Q: What does DFT (r2SCAN) give for C6Mo3Si2Ti (space group P3m1) (-1.5% axial strain in the [0001] direction)?
A: The density of states within about 0.4 eV of the Fermi level is 0.422 states/eV per atom, the energy relative to the unstrained cell is 2.720 meV/atom and the uniaxial stress, positive in tension is -4.850 GPa.

Task: estimate the DFT (PBEsol) result for spinel MgO4V2 (space group Fd-3m) (-1.6% axial strain in the [001] direction) (remark: not the ground state).
Answer: density of states within about 0.4 eV of the Fermi level 0.641 states/eV per atom, spin polarisation near the Fermi level 72.73 %, largest spin moment on one atom 1.500 μB, energy relative to the unstrained cell 0.678 meV/atom and uniaxial stress, positive in tension -1.010 GPa
Measurements on MgO4V2 (Fd-3m) find an ordered moment of 0.47 μB (for V, the component along c, at a low temperature, by neutron diffraction, on a single crystal).

Task: estimate the vdW-DF2 result for FeGe (space group Pm-3m).
Answer: density of states within about 0.4 eV of the Fermi level 0.712 states/eV per atom and highest zone-centre vibration of the computed cell 236.7 cm⁻¹

Q: What does vdW-DF give for Zr2HfNbSe8 (space group C2/m)?
A: The density of states within about 0.4 eV of the Fermi level is 0.394 states/eV per atom.